Ge4SnSiN8 in R3m | PET-OMat-S (machine-learned potential) | volume: 10.5 Å³ per atom
wurtzite BP | DFT (r2SCAN) | calculated minimum direct band gap: 2.902 eV [expt.: BP (F-43m): smallest direct gap 4.25 eV (film, photo- and electroreflectance)]
Ga2In4SSe5, 2D sheet | HSE06@PBE (remark: doubtful) | ionization potential (IP): 6.34 eV
CoAl6, (001) film, about 13 Å thick | DFT-PBE | workfunction: 4.03 eV